Computed values

r2SCAN gives monoclinic yttrium scandium bismuth oxide (Y₃ScBi₄O₁₂) (space group Pm, no. 6) a mean atomic volume of 15.1 Å^3/atom.
TM gives VMo5Si2 (space group P-4m2) a mean atomic volume of 14.2 Å^3/atom.
r2SCAN gives In5PAs4 (space group Imm2) a mean atomic volume of 27.9 Å^3/atom.
PBEsol gives tetragonal cadmium tin selenide (Cd₄SnSe₅) (space group I4/mmm, no. 139) a mean atomic volume of 23.1 Å^3/atom.
GFN1-xTB (tight binding) gives face-centered cubic palladium a mean atomic volume of 15.8 Å^3/atom. Measurements on it find a volume of 14.71 Å³/atom (diffraction).
PET-OMAD-S (machine-learned potential) predicts that rhombohedral In₂Al₃N₃P₂ (space group R3m, no. 160) (+1.5% strain applied along the [0001] axis) has a mean atomic volume of 15.9 Å^3/atom.
r2SCAN predicts that tetragonal intermetallic BaNa₄Y₄ (space group I4/mmm, no. 139) has a mean atomic volume of 36.4 Å^3/atom.
PBEsol gives orthorhombic intermetallic CoNiAg₂Al₆ (space group Amm2, no. 38) a mean atomic volume of 14.2 Å^3/atom.
r2SCAN predicts that tetragonal SmSF (space group P4/nmm, no. 129) has a mean atomic volume of 17.5 Å^3/atom. In the lab, SmSF (P4/nmm) shows a volume of 17.18 Å³/atom (diffraction).
SOGGA gives W3Co2Al3 (space group P-62m) (-2.4% biaxial strain in the (11-20) plane) a mean atomic volume of 13.9 Å^3/atom.
rev-vdW-DF2 gives hexagonal indium aluminum selenide (InAl₃Se₄) (space group P6₃mc, no. 186) a mean atomic volume of 26.2 Å^3/atom.
r²SCAN+D3(BJ) gives 3R-molybdenum diselenide (space group R3m, no. 160) (-1% strain applied along the [0001] axis) a mean atomic volume of 20.3 Å^3/atom.
BEEF-vdW predicts that beta-WB (space group Cmcm) (-0.8% uniaxial strain along [010]) has a mean atomic volume of 10.5 Å^3/atom. As measured, unstrained WB (I41/amd) has a volume of 10.27 Å³/atom (diffraction).
PET-OMat-S (machine-learned potential) predicts that monoclinic ScGaInYN₄ (space group Pm, no. 6) has a mean atomic volume of 15.1 Å^3/atom.
PET-OMat-S (machine-learned potential) gives monoclinic TiSn₃S₆Se₂ (space group C2, no. 5) a mean atomic volume of 24.3 Å^3/atom.
GFN1-xTB (tight binding) predicts that monoclinic Ge₄Si₅C₃ (space group Pm, no. 6) (pressurized to 12 GPa) has a mean atomic volume of 15.7 Å^3/atom.